First-principles data

MACE-MPA-0 (machine-learned potential) run on cubic Ni1 Ti2 W1 (#225), +1% uniaxial strain along [001] (remark: without LO-TO splitting) finished: highest zone-center phonon frequency = 196 cm-1
HSE06 run on trigonal Ga2 Sr1 Tb1 Zn2 (#164) (remark: without LO-TO splitting) finished: highest zone-center phonon frequency = 201 cm-1
PBEsol run on cubic Cu4 In1 Nb1 (#216) (remark: without LO-TO splitting) finished: highest zone-center phonon frequency = 330 cm-1
HSE06 run on tetragonal Ce1 Fe1 Ge3 (#107), at 7.5 GPa (remark: without LO-TO splitting) finished: highest zone-center phonon frequency = 369 cm-1
AM05 run on trigonal As2 La1 Mg2 (#164) (remark: without LO-TO splitting) finished: highest zone-center phonon frequency = 274 cm-1
r2SCAN run on B2 AuMg, +0.75% biaxial strain in the (001) plane (remark: without LO-TO splitting) finished: highest zone-center phonon frequency = 199 cm-1
PET-OMat-S (machine-learned potential) run on kesterite copper zinc tin selenide, +1% biaxial strain in the (100) plane, other dimensions held (remark: without LO-TO splitting) finished: highest zone-center phonon frequency = 204 cm-1; vs observed: unstrained Cu2ZnSnSe4 (I-4): highest zone-centre phonon 236 cm⁻¹ (powder, Raman)
PBEsol run on monoclinic C1 Ga1 Mo2 (#12) (remark: doubtful: it relaxed to a cell whose proportions differ from the given one's by over 8%; without LO-TO splitting) finished: highest zone-center phonon frequency = 631 cm-1
PBEsol run on KNaNb2O6 (Pm), -1.5% biaxial strain in the (001) plane (remark: without LO-TO splitting) finished: highest zone-center phonon frequency = 862 cm-1
EAM (force field) run on tetragonal Al2 Cu1 Mo5 (#115) (remark: without LO-TO splitting) finished: highest zone-center phonon frequency = 315 cm-1
MACE-MPA-0 (machine-learned potential) run on orthorhombic Au3 Cu1 La2 (#25) (remark: without LO-TO splitting) finished: highest zone-center phonon frequency = 170 cm-1
SevenNet-0 (machine-learned potential) run on trigonal Al2 As1 Ga4 Sb5 (#156) (remark: without LO-TO splitting) finished: highest zone-center phonon frequency = 285 cm-1
PBEsol run on IrS2 (P42/mnm) (remark: without LO-TO splitting) finished: highest zone-center phonon frequency = 487 cm-1
r2SCAN+rVV10 run on Mo2TiS3Se3 (P3m1), on the lattice of Hf2TiS3Se3 (remark: without LO-TO splitting) finished: highest zone-center phonon frequency = 324 cm-1
MACE-MPA-0+D3(BJ) (machine-learned potential) run on chalcopyrite CdGeAs2 (I-42d), +3% uniaxial strain along [110] (remark: without LO-TO splitting) finished: highest zone-center phonon frequency = 251 cm-1; vs observed: CdGeAs2 (I-42d): highest zone-centre phonon 274 cm⁻¹ (at room temperature, by Raman scattering, on a slice of an ingot)
r2SCAN run on monoclinic Ag1 Al1 Cd1 S3 (#8) (remark: without LO-TO splitting) finished: highest zone-center phonon frequency = 476 cm-1
PET-OMat-S+D3(BJ) (machine-learned potential) run on YScN2 (Pmmn) (remark: without LO-TO splitting) finished: highest zone-center phonon frequency = 580 cm-1
r2SCAN run on tetragonal Be1 S5 Zn4 (#119) (remark: without LO-TO splitting) finished: highest zone-center phonon frequency = 564 cm-1
PBEsol run on tetragonal K1 Mg2 Na1 P2 (#99) (remark: without LO-TO splitting) finished: highest zone-center phonon frequency = 348 cm-1
PBEsol run on trigonal Ga3 In1 P1 Sb3 (#156), -3% uniaxial strain along [1-100] (remark: without LO-TO splitting) finished: highest zone-center phonon frequency = 313 cm-1
PET-OMAD-S (machine-learned potential) run on rhombohedral Ba1 Cu1 Ga1 Pd1 (#160), +3% biaxial strain in the (0001) plane (remark: without LO-TO splitting) finished: highest zone-center phonon frequency = 170 cm-1
SevenNet-0 (machine-learned potential) run on cubic Co1 Ge1 Ir1 Mn1 (#216), at 12 GPa (remark: without LO-TO splitting) finished: highest zone-center phonon frequency = 230 cm-1
SevenNet-l3i5 (machine-learned potential) run on Pb5Se7 (C2/m) (remark: without LO-TO splitting) finished: highest zone-center phonon frequency = 143 cm-1
HSE06 run on cubic Ag1 Pt2 Sn1 (#225) (remark: without LO-TO splitting) finished: highest zone-center phonon frequency = 160 cm-1